Calculated properties

Formula, Space group, System, measured, Theory, Remark, Result
WZrS4, P-3m1, -, -, PBE+D3(BJ), -, E_form -1.13 eV/atom
Ti3V2CN4, R3m, at 6 GPa, -, DFT (PBEsol), -, atomic volume 8.9 Å³/atom
Cu6AlSi, #25, -, -, SevenNet-l3i5 (machine-learned potential), -, lowest Γ-point phonon frequency excluding acoustic modes (imaginary reported as negative) 86.04 cm-1
HoAuSn, #216, under biaxial strain of +3% in the (001) plane, -, r2SCAN meta-GGA, -, density of states within about 0.2 eV of the Fermi energy 1.718 states/eV per atom; average electron speed at the Fermi level 1.072 10⁵ m/s; spin polarisation of the electronic states near the Fermi level -84.72 %; maximum atom-resolved spin moment 3.592 μ_B
MgSnO3, Pca21, on the lattice of CdSnO3, -, DFT (PBEsol), -, effective mass of electrons 0.19 m_e
K3NiFeO4, #63, -, -, r2SCAN meta-GGA, -, net magnetic moment μ 0.00 μB per atom
nickeline (nickel arsenide), #194, under 5 GPa pressure, -, PET-MAD-S 1.6 (machine-learned potential), without LO-TO splitting, highest phonon wavenumber at q = 0 (without LO–TO splitting) 317 cm-1
ordered InSe0.75S0.25, #187, -, -, PBE+D3, -, direction-averaged hole mass mh (harmonic mean) 0.130 m_e
VWSe2Te2, #187, -, -, DFT-LDA, -, maximum atom-resolved spin moment 0.553 μ_B
TiCo2Ga, #123, using the TiCo2Al cell parameters, unstrained TiCo2Ga (Fm-3m): saturation moment per atom 0.1875 μB, DFT (PBE), -, net magnetic moment μ 0.20 μB per atom
Ni3HgIn, #194, -, -, DFT (PBE), -, E_form 0.05 eV/atom
ordered Cd0.25Zn0.75O, #8, -, -, LAK, -, direction-averaged hole mass mh (harmonic mean) 0.529 m_e
ordered Ta0.25Nb0.75C, #65, -, -, DFT (PBE), -, density of states within about 0.2 eV of the Fermi energy 0.349 states/eV per atom
ordered GeS0.25Te0.75, #6, under biaxial strain of +4.5% in the (010) plane, -, r2SCAN+rVV10, doubtful, strain energy per atom 12.12 meV/atom
NiPtF6, #148, -, volume 12.00 Å³/atom (diffraction), DFT (PBE), -, atomic volume 12.7 Å³/atom
TiTaGeSi3, C2, -, -, DFT (PBEsol), -, atomic volume 14.4 Å³/atom
marcasite-type iron diselenide, -, -, -, DFT (PBEsol), -, calculated direct band gap 0.867 eV
CdS (cadmium sulfide), #194, -, "CdS (wurtzite, P63mc): band gap 2.42 eV (at Γ)", HSE06 hybrid DFT, -, calculated direct band gap 1.625 eV
ordered In0.5Ga0.5As, #156, -, -, MACE-MPA-0+D3(BJ) (machine-learned potential), -, atomic volume 25.9 Å³/atom
Gd2O2Te (gadolinium oxytelluride), #139, -, -, DFT (PBEsol), without LO-TO splitting, highest phonon wavenumber at q = 0 (without LO–TO splitting) 490 cm-1
ordered Hf0.5Zr0.5S2, #164, under biaxial strain of +3% in the (0001) plane, -, DFT-LDA, -, lowest Γ-point phonon frequency excluding acoustic modes (imaginary reported as negative) 31.30 cm-1
In4P2AsSb, #115, under 8 GPa pressure, -, DFT (PBEsol), -, atomic volume 25.3 Å³/atom
SnZnSSe, #160, -, -, DFT (PBEsol), -, effective mass of electrons 0.39 m_e
ZnSnN2 (zinc tin nitride), #216, -, -, PET-OMAD-S (machine-learned potential), -, bulk modulus K 135 GPa